DFT results

| Compound | Symmetry | Case | Method | Result | measured |
|---|---|---|---|---|---|
| RbLiMnO2 | I-4m2 | - | r2SCAN | ρ 4.03 g/cm^3; energy relative to competing phases 35 meV per atom; crystal binding energy relative to isolated atoms 4.01 eV/atom | - |
| monoclinic Fe3(HPO4)(H2PO4)(OH)6 | No. 8 | - | r2SCAN+U+rVV10 | formation enthalpy -1.59 eV/atom | - |
| rhombohedral Rb2RuNbO6 (rubidium ruthenium niobium oxide) | No. 148 | - | r2SCAN | volume per atom 16.0 Å³ per atom | - |
| H2SO4 | C2/c | - | r2SCAN | ρ 2.09 g/cm^3; energy relative to competing phases -32 meV per atom | - |
| monoclinic RbLu2TaO6 (rubidium lutetium tantalum oxide) | No. 4 | - | HSE06 | calculated electronic band gap 5.70 eV | - |
| WNi4Be | C2/m | - | r2SCAN | bulk modulus B 232 GPa | - |
| tetragonal Tl2HgHfSe4 (thallium mercury hafnium selenide) | No. 121 | - | r2SCAN+rVV10 | net spin moment 0.00 μB/atom | - |
| NbSeI | R3m | - | r2SCAN+rVV10 | ρ 6.23 g/cm^3; energy relative to competing phases -27 meV per atom; crystal binding energy relative to isolated atoms 4.56 eV/atom | - |
| orthorhombic Rb2Pt3Se4 (rubidium platinum selenide) | No. 69 | - | HSE06 | calculated smallest valence-to-conduction band separation at the same k-point 2.20 eV; ρ 6.93 g/cm^3; energy relative to competing phases -29 meV per atom | - |
| Y(CO3)(OH)·H2O | P21 | - | r2SCAN | electronic contribution to the dielectric constant from r2SCAN 2.74 | - |
| hexagonal intermetallic CaZn5 | No. 191 | - | r2SCAN | ρ 5.98 g/cm^3; energy relative to competing phases -20 meV per atom; DOS at EF 0.30 per eV per atom | - |
| orthorhombic CsBa2SiO6 | No. 72 | - | a learned potential, which relaxed it where DFT didn't | MLIP-relaxed volume 17.12 Å³ per atom; formation energy of the structure optimised solely with a machine-learnt potential -2.500 eV/atom; ML-potential energy above competing phases at the potential's own optimised structure 175 meV per atom | - |
| rhombohedral Ba2Fe5O10 (barium iron oxide) | No. 166 | - | r2SCAN | maximum on-site magnetic moment 3.89 μB; magnetization 0.58 T; lowest energy among non-FM spin configurations, referenced to FM -202 meV per magnetic atom | - |
| cubic Y2InS4 (yttrium indium sulfide) | No. 227 | - | r2SCAN | ρ 3.84 g/cm^3; energy relative to competing phases 81 meV per atom; crystal binding energy relative to isolated atoms 5.05 eV/atom; DOS at EF 0.40 per eV per atom | - |
| orthorhombic MnCo3P2 (manganese cobalt phosphide) | No. 31 | - | PBE | maximum on-site magnetic moment 2.44 μB; magnetization 0.70 T; unsigned degree of spin polarisation at EF 54 %; lowest energy among non-FM spin configurations, referenced to FM 84 meV per magnetic atom | - |
| orthorhombic Sr2CoZr2O7 (strontium cobalt zirconium oxide) | No. 63 | - | r2SCAN+U | formation enthalpy -3.15 eV/atom | - |
| monoclinic Cs2GeS3 | No. 12 | - | r2SCAN+rVV10 | G 8 GPa; elastic modulus 20 GPa | - |
| tetragonal BaMnFeAs2 (barium manganese iron arsenide) | No. 119 | - | r2SCAN | volume per atom 22.4 Å³ per atom | - |
| monoclinic Sr3Co2O6 (strontium cobalt oxide) | No. 15 | - | r2SCAN+U | maximum on-site magnetic moment 2.76 μB; magnetization 0.00 T; lowest energy among non-FM spin configurations, referenced to FM -132 meV per magnetic atom | Sr3Co2O6 (R-3c): saturation moment per atom 0.4091 μB (powder, in a saturating field, SQUID magnetometry) |
| monoclinic manganese(IV) oxyhydroxide | No. 8 | - | r2SCAN+rVV10 | net spin moment 0.00 μB/atom | - |
| ThOsO4F4 | F-43m | - | G0W0 from r2SCAN, before the exciton | calculated QP gap Eg (G₀W₀, no e–h interaction) 6.26 eV | - |
| rhombohedral CsIrS2 (cesium iridium sulfide) | No. 166 | start: r²SCAN | G0W0 from r2SCAN | minimum direct gap from r²SCAN-based G₀W₀ 2.31 eV; difference between the direct and fundamental band gaps (G0W0 from r2SCAN) 0.21 eV | - |
| tetragonal intermetallic Mn3Pt4 | No. 139 | - | PBE | volume per atom 14.7 Å³ per atom | - |
| BaTiO3 | P63mc | - | r2SCAN | formation enthalpy -3.40 eV/atom | BaTiO3 (P4mm): formation enthalpy -1659.8 kJ/mol (298 K) |
| monoclinic CuAs2Cl | No. 12 | - | HSE06 | calculated smallest valence-to-conduction band separation at the same k-point 1.37 eV | - |
| monoclinic K2LiVO4 (potassium lithium vanadium oxide) | No. 12 | - | r2SCAN | calculated smallest valence-to-conduction band separation at the same k-point 4.43 eV | - |
| tetragonal PrCo4B3 (praseodymium cobalt boride) | No. 125 | - | PBE | formation enthalpy -0.23 eV/atom | - |
| hexagonal intermetallic TmRhIn | No. 189 | - | PBE | G 30.3 GPa; elastic modulus 83 GPa | - |
| monoclinic Ca2ThMoO6 (calcium thorium molybdenum oxide) | No. 4 | - | r2SCAN+U | volume per atom 13.6 Å³ per atom | - |
| orthorhombic perovskite CaCrO3 | - | - | r2SCAN | formation enthalpy -2.68 eV/atom | - |
| orthorhombic KDy2NiO5 (potassium dysprosium nickel oxide) | No. 62 | - | r2SCAN+U | volume per atom 13.1 Å³ per atom | - |
| tetragonal intermetallic CrMnPdPt | No. 99 | - | r2SCAN | formation enthalpy -0.48 eV/atom | - |